NH4Fe(HCO2)Cl2 (C2/c) | r2SCAN+U+rVV10 | gap slope with pressure: -15.5 meV/GPa | calculated gap slope with log volume: 0.33 eV | calculated least direct gap slope with log volume: 0.30 eV | log moment slope with log volume: 0.00 | hydrostatic bulk modulus: 21.3 GPa
BaWO4 (P21/m) | DFT (r2SCAN) | gap slope with pressure: 36.1 meV/GPa | calculated gap slope with log volume: -1.64 eV | calculated least direct gap slope with log volume: -1.64 eV | hydrostatic bulk modulus: 45.3 GPa [measured: BaWO4 (scheelite, I41/a): pressure slope of the gap = 8.9 meV/GPa (direct gap), bulk modulus = 57 GPa (powder x-ray diffraction under pressure)]
Cd2ZnSe3 (Imm2) | r2SCAN+rVV10 | gap slope with pressure: 43.2 meV/GPa | calculated gap slope with log volume: -2.51 eV | calculated least direct gap slope with log volume: -2.51 eV | hydrostatic bulk modulus: 58.1 GPa
CuCrHfSe4 (Imma) | DFT (r2SCAN) | gap slope with pressure: -34.7 meV/GPa | calculated gap slope with log volume: 2.66 eV | calculated least direct gap slope with log volume: 2.66 eV | log moment slope with log volume: 0.52 | hydrostatic bulk modulus: 76.7 GPa